Simulation summary

When LaAu2Cu2 (space group I4/mmm) is calculated with MACE-MPA-0 (machine-learned potential), the mean atomic volume is 20.3 A^3/atom.
We ran PBEsol on orthorhombic Ag₆Ni₅Mn (space group Immm, No. 71) (at the lattice parameters of MnNi₅Zn₆) and found that its magnetization M is 0.41 μB/atom.
When Nb6MnMg (space group Pm-3) is calculated with r2SCAN, the longitudinal sound velocity vl (polycrystalline) is 5.534 km s⁻¹, the polycrystalline transverse sound velocity is 2.552 km s⁻¹ and the Debye temperature (elastic) is 331.9 K.
We ran LDA on monoclinic Ca₅Se₂I₆ (space group C2/m, No. 12) and found that its computed band gap is 2.59 eV.
We ran LDA on rock-salt SnSe (space group Fm-3m, No. 225) (initial structure: rock salt) and found that its mean atomic volume is 25.6 A^3/atom. As measured, it has a volume of 27.27 Å³/atom (diffraction).
We ran r2SCAN50 on SrCaMo2O8 (space group I-4) and found that its energy at which optical absorption first reaches 10 per micrometre is 8.652 eV, its R at 589 nm is 8.466 %, its n(589 nm) is 1.821, its 589 nm extinction coefficient is 0.000, its n(193 nm) is 2.038 and its 193 nm extinction coefficient is 0.000.
When rhombohedral OsCsF₆ (space group R-3m, No. 166) is calculated with r2SCAN+SOC, the computed band gap is 1.75 eV.
We ran PBEsol on rhombohedral HfCo₂NiO₆ (space group R3, No. 146) ((0001) plane strained biaxially by +0.8%) and found that its a-axis lattice constant is 5.018 Å, its c lattice constant is 13.15 Å, its theoretical density is 7.834 g/cm³, its mean nearest-neighbor separation is 1.929 Å, its smallest first-neighbour distance of cobalt is 1.905 Å and its maximum first-shell Co–neighbour separation r_max is 1.983 Å.
When trigonal Ag₂AuPd (space group P-3m1, No. 164) is calculated with r2SCAN, the density of electronic states g(E) within roughly 0.2 eV on either side of the Fermi level is 0.284 states/eV per atom and the mean Fermi speed is 8.170 10⁵ m/s.
We ran PBEsol+DMFT on B2 GaCo (space group Pm-3m, No. 221) and found that its highest long-lived on-site d-electron moment in the paramagnetic (PM) phase is 0.204 μ_B, its largest unscreened (instantaneous) d-shell local moment is 1.371 μ_B and its effective mass enhancement is 1.484.
We ran MACE-MPA-0 (machine-learned potential) on Y3As2Bi (space group P-3m1) (P3m1 order with 33% unlike pairs) and found that its single-crystal elastic constant C44 is 52.68 GPa, its maximum phonon frequency at Γ (simulation cell) is 192.8 cm⁻¹, its polycrystalline Poisson's ratio ν (Hill average) is 0.257, its longitudinal sound velocity vl (polycrystalline) is 4.260 km s⁻¹, its polycrystalline transverse sound velocity is 2.436 km s⁻¹ and its Debye temperature (elastic) is 268.7 K.
When tetragonal CrTi₂N₃ (space group I4/mmm, No. 139) ((001) plane strained biaxially by -1.5%) is calculated with PBEsol+DMFT, the highest long-lived on-site d-electron moment in the paramagnetic (PM) phase is 1.605 μ_B and the largest unscreened (instantaneous) d-shell local moment is 2.264 μ_B.
We ran HSE06 on orthorhombic SnBr₂ (space group Pnma, No. 62) (uniaxial [001] strain of -1.5%) and found that its computed band gap is 3.12 eV. Experimentally, unstrained SnBr2 (Pnma) has a band gap of 3.5 eV (single crystal, 300 K, optical absorption).
When monoclinic Cr₆C₅ (space group C2/m, No. 12) is calculated with PBEsol, the density of electronic states g(E) within roughly 0.4 eV on either side of the Fermi level is 0.991 states/eV per atom, the Hill shear modulus is 139.1 GPa, the aggregate Young's modulus Y (VRH) is 349.8 GPa, the polycrystalline Poisson's ratio ν (Hill average) is 0.258, the longitudinal sound velocity vl (polycrystalline) is 8.236 km s⁻¹ and the polycrystalline transverse sound velocity is 4.705 km s⁻¹.
When A15 PtCr₃ ((111) plane strained biaxially by +2.25%) is calculated with PBEsol, the computed band gap is 0.00 eV.
We ran HSE06 on monoclinic Cr₃NbC₂N₂ (space group C2/m, No. 12) and found that its formation enthalpy is 0.08 eV/atom.
We ran HSE06 on BaCuSO (space group Pmmm) (+0.75% uniaxial strain along [001]) and found that its density of electronic states g(E) within roughly 0.2 eV on either side of the Fermi level is 0.213 states/eV per atom, its mean Fermi speed is 6.976 10⁵ m/s, its energy difference ΔE with respect to the unstrained lattice is 0.160 meV per atom and its axial stress under uniaxial loading (tensile positive) is 0.358 GPa.
When tetragonal Cu₃Ti₂ (space group P4/nmm, No. 129) ((001) plane strained biaxially by +1.2%) is calculated with EAM (force field) (remark: doubtful: it relaxed to a cell whose proportions differ from the given one's by over 8%), the mean atomic volume is 14.3 A^3/atom. Experimentally, unstrained Cu3Ti2 (P4/nmm) has a volume of 13.67 Å³/atom (diffraction).
When Rb2UO4 (space group Cmmm) is calculated with r2SCAN (remark: without LO-TO splitting), the ω_max(Γ) is 692 cm⁻¹.
We ran PBEsol on cubic Ni₃Pu (space group Pm-3m, No. 221) (remark: doubtful) and found that its magnetization M is 1.08 μB/atom.
When tetragonal CuHf₃ (space group P4/mmm, No. 123) is calculated with SevenNet-0 (machine-learned potential) (remark: without LO-TO splitting), the ω_max(Γ) is 133 cm⁻¹.
When monoclinic SbAsTe₃ (space group P2₁/m, No. 11) (at the lattice parameters of BiAsTe₃) is calculated with HSE12, the computed band gap is 0.60 eV.
When rhombohedral Zn₇S₅SeTe (space group R3m, No. 160) (uniaxial [0001] strain of +1.5%, laterally clamped) is calculated with r2SCAN, the energy difference ΔE with respect to the unstrained lattice is 1.781 meV per atom and the axial stress under uniaxial loading (tensile positive) is 2.026 GPa.
When ZnPd2In (space group P63/mmc) is calculated with LDA (remark: doubtful), the density of electronic states g(E) within roughly 0.2 eV on either side of the Fermi level is 0.364 states/eV per atom.